Simulation summary

Task: estimate the PBEsol result for tetragonal Rb<sub>4</sub>HfSe<sub>4</sub> [I-42m] ((001) biaxial strain, ε<sub>∥</sub> = +2.25%, ε<sub>⊥</sub> = 0).
Answer: calculated minimum direct band gap 2.242 eV

Task: estimate the r²SCAN+SOC result for trigonal Pt<sub>2</sub>ZnIn<sub>2</sub> [P-3m1] (pressurized to 8 GPa).
Answer: N(E) within ~0.2 eV of E<sub>F</sub> 0.271 states/eV per atom

Task: estimate the PBEsol result for L12 Fe3Pt [Pm-3m] (spins parallel).
Answer: V/N 12.4 Å³/atom
In experiments on Fe3Pt (Pm-3m), the volume is 12.97 Å³/atom (diffraction).

Q: What does LDA give for GeBi2Sb2Te7 [P-3m1] (-0.75% uniaxial strain along [11-20])?
A: The calculated minimum direct band gap is 0.209 eV.

Task: estimate the PET-MAD-S 1.6 (machine-learned potential) result for Ca3Mg6Sb2NAs3 [P31m].
Answer: G<sub>Hill</sub> 29.89 GPa, E<sub>VRH</sub> 72.68 GPa, elastic stiffness constant C<sub>11</sub> 96.20 GPa, elastic stiffness constant C<sub>12</sub> 31.50 GPa, elastic stiffness constant C<sub>13</sub> 20.19 GPa and elastic stiffness constant C<sub>33</sub> 60.71 GPa

Q: What does PBEsol give for hexagonal YbPdAs [P-62m] (pressurized to 6 GPa) (remark: doubtful: two programs disagree under PBEsol)?
A: The N(E) within ~0.2 eV of E<sub>F</sub> is 0.468 states/eV per atom.

Task: estimate the MACE-MPA-0 (machine-learned potential) result for beta-TiCu<sub>3</sub>.
Answer: formation energy from the elements -0.10 eV atom⁻¹

Task: estimate the MGGAC result for tetragonal HfPdFeGa [I-4m2] (+1.2% [001]/[110] shear strain).
Answer: magnetic moment 0.00 μB per atom

Q: What does r2SCAN give for orthorhombic ScAuGa [Imm2]?
A: The formation energy from the elements is -0.82 eV atom⁻¹.

Task: estimate the PET-OMat-S (machine-learned potential) result for Ca3Ni7SiGe [R-3m] (R-3m order with 100% unlike pairs).
Answer: G<sub>Hill</sub> 49.64 GPa, E<sub>VRH</sub> 127.0 GPa, Γ-point frequency of the computational cell's topmost phonon branch 392.0 1/cm, ΔE vs. R3m order 0.099 meV/atom, polycrystalline Poisson's ratio ν (Hill average) 0.279 and longitudinal wave velocity of the polycrystalline aggregate 5.299 km s⁻¹

Task: estimate the LDA result for orthorhombic Pb<sub>2</sub>MgSe<sub>3</sub> [Immm] ((001) biaxial strain, ε<sub>∥</sub> = +3%, ε<sub>⊥</sub> = 0).
Answer: harmonic mean of the directional hole effective masses 0.192 m_0, total energy per atom referenced to zero strain 17.92 meV/atom and average of the two in-plane principal stresses (tension taken as positive) 3.601 GPa

Task: estimate the PET-OMat-S (machine-learned potential) result for cubic LiHfIrSn [F-43m].
Answer: longitudinal wave velocity of the polycrystalline aggregate 4.449 km s⁻¹, transverse sound velocity v<sub>t</sub> of the polycrystalline aggregate 2.450 km s⁻¹ and Debye temperature (elastic) 317.2 K

Q: What does SOGGA11 give for cubic NaSrHfNbO<sub>6</sub> [F-43m]?
A: The calculated minimum direct band gap is 2.742 eV.

Q: What does PBEsol give for orthorhombic Re<sub>3</sub>Ru [Imm2] (-1.2% uniaxial deformation along [001])?
A: The N(E) within ~0.2 eV of E<sub>F</sub> is 0.715 states/eV per atom, the average band velocity magnitude at E<sub>F</sub> is 5.054 10⁵ m/s, the total energy per atom referenced to zero strain is 3.526 meV/atom and the uniaxial stress (tension positive) is -6.517 GPa.

Q: What does PET-OMat-S+D3(BJ) (machine-learned potential) give for LiTaRhTl [F-43m]?
A: The V/N is 15.7 Å³/atom.

Q: What does HSE06 give for pyrochlore In<sub>2</sub>Ge<sub>2</sub>O<sub>7</sub> ((111) biaxial strain, ε<sub>∥</sub> = +1.5%, ε<sub>⊥</sub> = 0)?
A: The calculated energy gap is 2.85 eV.
As measured, unstrained In2Ge2O7 (C2/m) has a band gap of 4.43 eV.